First-principles data

DFT (r2SCAN) gives Cd4SiS6 (Cc) a density of 4.32 g/cm³, an energy above competing phases of -7 meV/atom and a cohesive energy of 3.24 eV/atom. In experiments on it, the density is 4.446 g/cm³ (monoclinic, single crystal, X-ray density). DFT (r2SCAN) gives MgAl2GeN4 (I-42m) a depth of the self-trapped hole's level of 0.94 eV and a hole self-trapping energy of 0.301 eV. r2SCAN+rVV10 gives monoclinic calcium cerium selenide (CaCe3Se4) (C2/m) a volume of 26.8 Å³ per atom. DFT (r2SCAN) predicts that rhombohedral LaWN3 has a formation energy of -1.22 eV per atom. the study of doping limits (r2SCAN+rVV10, against HSE06's band edges) predicts that rhombohedral indium sulfide (InS) (R3m) has a n-type doping limit below the conduction-band bottom of -0.63 eV and a p-type doping limit above the valence-band top of 0.03 eV. DFT (r2SCAN) gives the (10-13) surface plane of hexagonal Mg-Au-Ga compound MgAu2Ga (P63/mmc) a work function of 4.35 eV. the study of doping limits (r2SCAN, against HSE06's band edges) gives tetragonal barium sulfide (BaS3) (P-421m) a n-type doping limit below the conduction-band bottom of 0.803 eV and a p-type doping limit above the valence-band top of -0.35 eV. QSGW predicts that osarsite (OsAsS) (P21/c) has a least direct gap by QSGW of 2.03 eV. r2SCAN, of the electrons alone, at long wavelengths gives beta-Ga2Se3 a refractive index of 2.634 and a birefringence of 0.083. In the lab, Ga2Se3 (F-43m) shows a refractive index of 2.7 (Wemple-DiDomenico fit to the index from reflectance below the gap). r2SCANh predicts that monoclinic calcium titanium tungsten oxide (Ca2TiWO6) (P21/c) has a volume of 11.5 Å³ per atom. DFT (r2SCAN) predicts that a neutral N vacancy defect in orthorhombic yttrium silver nitride (Y3AgN) (Pnma) (nitrogen-rich environment) has a formation energy of 4.14 eV. DFT (r2SCAN) predicts that Y2MgNi2 (Cmmm) has a shear modulus of 29 GPa and a Young's modulus of 75 GPa.